Calculated properties

B3PW91 gives CaF2 (space group No. 136) a calculated E_g^dir of 9.304 eV. Measurements on CaF2 (Fm-3m) find a smallest direct gap of 12.1 eV (far-UV reflectance).

r2SCAN meta-GGA gives TiV2C (space group No. 63) an intrinsic resistivity at 300 K of 48.0 micro-ohm cm.

HSE06 hybrid DFT predicts that Ti3C (space group No. 65) (remark: without LO-TO splitting) has a highest phonon wavenumber at q = 0 (without LO–TO splitting) of 718 cm^-1.

HSE06 hybrid DFT gives ordered Ga0.8Al0.2Sb (space group No. 82) a volume of 29.0 A^3/atom.